crystal	space group	system	theory	remark	result	experiment
As2S6SnTl2	P-3	-	PBE	doubtful	static permittivity 18.8	-
ordered W0.5Mo0.5S1.5Se0.5	P3m1	-1.5% biaxial strain in the (0001) plane	HSEsol	-	theoretical band gap 1.27 eV	-
Cu7Zn	P2/m	-	PBE	-	mean distance from the Zn site to its 12 nearest neighbours 2.598 Å	-
CdK2O6Se2	R-3m	+0.5% biaxial strain in the (0001) plane	HSE06@PBE	-	theoretical band gap 4.98 eV	unstrained CdK2O6Se2 (R-3m): band gap 4.77 eV (powder, UV-vis diffuse reflectance)